Computed values

HSE06 run on (100) NiCs2H4 surface [I4/mmm, tetragonal], 15.2 Å film finished: slab thickness between the outermost nuclei = 14.34 Å, shortest interatomic distance = 1.519 Å
optB88-vdW run on Sr4RhAg [C2/c], (110) surface, 14.3 Å film finished: electronic density of states near the Fermi level (within about 0.2 eV) = 0.590 states/eV per atom
PBEsol run on CdPo [F-43m], (110) surface, 7.1 Å film finished: electron affinity (EA) = 3.94 eV
BEEF-vdW run on Rh2NiPt2Co2 [Pm, monoclinic] (remark: doubtful: it includes the strain energy of another functional's geometry) finished: formation energy = 0.08 eV per atom
r2SCAN run on Al8Hf3Sc [Cm, monoclinic], cadmium substitutional on aluminum (site 2 of 4), 1 in 24 finished: cell parameter a = 9.158 Å, unit-cell edge length b = 5.287 Å, c = 9.155 Å, average distance from the dopant site to its 6 nearest neighbors = 2.657 Å, lattice volume change on a per-atom basis = 0.780 %
PET-OMat-S+D3(BJ) (machine-learned potential) run on ScNa2SbSe3S [Pm, monoclinic] finished: K0 = 46 GPa
vdW-DF3-opt2 run on NbTeSe [Cm, monoclinic] (remark: doubtful: it includes the strain energy of another functional's geometry) finished: formation energy = -0.64 eV per atom
vdW-DF-C09 run on Zr5Te4 [I4/m], N substituting for Te, 1 in 12 (remark: doubtful: it includes the strain energy of another functional's geometry) finished: energy of substitution = 0.06 eV
PBEsol run on (010) NiFe4Mn surface [Amm2, orthorhombic], 4.2 Å film (remark: doubtful) finished: magnetic moment per atom = 2.11 μB/atom
r2SCAN run on (11-20) In4P2AsSb surface [P3m1, trigonal], 10.7 Å film finished: electron affinity (EA) = 3.97 eV
HISS run on WGe2 [I4/mmm, tetragonal] finished: electronic density of states near the Fermi level (within about 0.4 eV) = 0.137 states/eV per atom
LDA run on WO3 [P4/nmm, tetragonal] finished: polycrystalline shear modulus in the Voigt-Reuss-Hill approximation = 104.4 GPa, Hill Young's modulus EH = 268.9 GPa, single-crystal elastic constant C11 = 360.8 GPa, single-crystal elastic constant C12 = 216.0 GPa, single-crystal elastic constant C13 = 126.4 GPa, single-crystal elastic constant C33 = 284.3 GPa
HSE06 run on (110) ZnAuPdSc surface [F-43m, cubic], 13.5 Å film finished: calculated bandgap = 0.00 eV
TPSS run on Bi3Sb5O14 [P1] finished: directionally averaged hole effective mass (harmonic mean) = 2.266 m_0
r²SCAN0 run on monoclinic HfO2 [P2_1/c, monoclinic], cadmium substitutional on hafnium, 25% Cd finished: calculated largest eigenvalue gap in the neighborhood of the Fermi level = 3.287 eV, total magnetic moment per cell = 2 μB, maximum site-projected spin moment = 0.588 μB [expt.: undoped HfO2 (monoclinic, P21/c): band gap = 5.31 eV (powder, 300 K, diffuse reflectance)]
r2SCAN run on AgCu2In4 [Fmm2] finished: cell parameter a = 4.394 Å, unit-cell edge length b = 4.395 Å, c = 28.69 Å, calculated density = 8.323 g/cm3, average nearest-neighbour interatomic distance = 2.812 Å, mean bond length at the In site for 12-fold coordination = 3.151 Å